## open-framework Si (Si24) [Cmcm]
LDA results
isotropic aggregate VP: 8.168 km s⁻¹
aggregate shear-wave velocity VS: 4.652 km s⁻¹
Debye temperature from elastic wave velocities: 557.1 K
expt.: Si (Fd-3m): longitudinal speed of sound = 9050 m/s, or 9.05 km/s (average value), transverse speed of sound = 5.84 km/s (approximate); Si (diamond, Fd-3m): Debye temperature = 658 K (below 4 K)

## HgSSeZn [No. 160], uniaxial [0001] strain of +2%, laterally clamped
HSE06@PBE results
calculated direct gap Eg,dir: 1.116 eV

## Al₂InN₄Y [No. 111]
PET-OMat-S (machine-learned potential) results
ΔEf: -1.0 eV/atom

## w-aluminum nitride
MEAM (force field) results
volume per atom: 10 Å³ per atom
expt.: volume = 10.43 Å³/atom (diffraction)

## Cu₂FN [No. 115]
PET-OMat-S (machine-learned potential) results
volume per atom: 12 Å³ per atom

## hexagonal diamond (carbon)
revPBE results
K0: 411 GPa
expt.: C (diamond, Fd-3m): bulk modulus = 442 GPa (isothermal)

## NbSi₄Ti₃ [No. 47]
LAK results
electronic density of states near the Fermi level (within about 0.2 eV): 0.567 states/eV per atom

## AlGaIn₂P₄ [No. 6]
PBE results
⟨d⟩ from the P site to its 4 NNs: 2.482 Å